DFT results

Mo2MnB2 [P4/mbm] by DFT-PBEsol (remark: not the ground state) → cell volume per atom 10.4 A^3/atom
Zr2CN [P3m1] by MACE-MPA-0 (machine-learned potential) → cell volume per atom 12.7 A^3/atom
Sn2Sb2O7 [P21/c] by DFT-PBE → cell volume per atom 20.5 A^3/atom
Sc4O3S3 [P2/m], pressure: 16 GPa by DFT-PBEsol → cell volume per atom 13.2 A^3/atom
ordered Ta1.5Nb0.5O5 [Pm] by MACE-MPA-0 (machine-learned potential) → cell volume per atom 14.3 A^3/atom
Y2OTe2 [P-6m2] by MACE-MPA-0 (machine-learned potential) → cell volume per atom 27.8 A^3/atom
HfSnSi2O8 [I-4m2], under biaxial strain of -2% in the (110) plane by SevenNet-l3i5 (machine-learned potential) → cell volume per atom 10.8 A^3/atom
CaMg2Sb2 [P-3m1] by DFT-PBE → cell volume per atom 28.9 A^3/atom [experimental value: volume = 28.51 Å³/atom (diffraction)]
K2ReF4Cl2 [P4/mmm], pressure: 4.5 GPa by DFT-PBE → cell volume per atom 18.2 A^3/atom
CSi2O6 [C222], pressure: 12 GPa by SevenNet-0 (machine-learned potential) → cell volume per atom 11.1 A^3/atom
ordered AlP0.5Sb0.5 [R3m], under biaxial strain of -2.4% in the (11-20) plane by PET-OMAD-S (machine-learned potential) → cell volume per atom 23.8 A^3/atom
As5SbSe2Te7 [P3m1] by DFT (LDA) → cell volume per atom 26.7 A^3/atom
α-PbF2 by SevenNet-0 (machine-learned potential) → cell volume per atom 16.8 A^3/atom [experimental value: volume = 16.01 Å³/atom (diffraction)]
wurtzite InP, uniaxial strain ε = +1.5% along [0001] by DFT-PBE → cell volume per atom 26.6 A^3/atom [experimental value: unstrained InP (F-43m): volume = 25.41 Å³/atom (diffraction)]
low cristobalite (SiO2) by DFT-r2SCAN → cell volume per atom 14.4 A^3/atom [experimental value: volume = 14.27 Å³/atom (296 K, diffraction)]
MgCdZn2O4 [P3m1], +1.5% biaxial strain in the (0001) plane by MACE-MPA-0 (machine-learned potential) → cell volume per atom 13.6 A^3/atom